CaY₂Au₃ in P4/mmm, tetragonal was studied in DFT-PBEsol, where its calculated band gap equals 0.0 eV.
CoNiCuAl₃ in Amm2, orthorhombic was studied in DFT (r2SCAN), where its calculated band gap equals 0.0 eV.
Within DFT-PBEsol, CsRb₂RhF₆ in R-3, rhombohedral is found to have a calculated band gap of 2.1 eV.
Within LAK, CdGeAs₂ in P-4m2, tetragonal is found to have a calculated band gap of 0.0 eV. In experiments on CdGeAs2 (I-42d), the band gap is 0.57 eV.